crystal & symmetry & theory & V/N [Å^3/atom] & measured \\
\hline
cubic TbNi4Au & F-43m & DFT (r2SCAN) & 13.8 & - \\
alpha-PbO & P4/nmm & r2SCAN+rVV10 & 19.8 & volume = 19.67 Å³/atom (182 K, diffraction) \\
MgSiXe4F14 & I4 & r2SCAN+rVV10 & 17.4 & - \\
trigonal NiPt3H2 & P-3m1 & DFT (r2SCAN) & 10.5 & - \\
cubic CaScHg2 & Fm-3m & DFT (r2SCAN) & 23.6 & - \\
trigonal HfNb7Mo4 & P-3m1 & DFT-PBEsol & 16.9 & - \\
monoclinic Sm3VO7 & P21/c & DFT (r2SCAN) & 14.4 & - \\
orthorhombic MgGa2SiAs4 & I212121 & r2SCAN+rVV10 & 22.8 & - \\
garnet Li3Lu3Te2O12 & - & DFT (r2SCAN) & 11.2 & - \\
AgBi4Te2 & R3m & r2SCAN+rVV10 & 31.9 & - \\
CoCuBe6 & Fm-3m & DFT (r2SCAN) & 8.6 & - \\
NdAg3As & Cmme & BEEF-vdW & 22.7 & - \\
orthorhombic RbCuS2 & Cmcm & DFT (r2SCAN) & 30.8 & - \\
Li5Al3B2Te10 & I-42d & B3LYP & 28.4 & - \\
Pt2InSe3 & P-3m1 & r2SCAN+rVV10 & 21.1 & - \\
orthorhombic GeSi5 & Pbam & DFT (r2SCAN) & 21.1 & - \\